KAuBr4 (P21/c): calculated and measured properties

Density: calculated: r²SCAN+rVV10 4.92 g/cm³ | experiment: 4.84 g/cm³ (pycnometry)
Volume: calculated: r²SCAN+rVV10 31.25 Å³/atom | experiment: 31.79 Å³/atom (293 K, diffraction)
Formation energy: calculated: r²SCAN+rVV10 -0.835 eV/atom | experiment: -486.1 kJ/mol, or -0.8397 eV/atom (formation enthalpy, isoperibol solution calorimetry)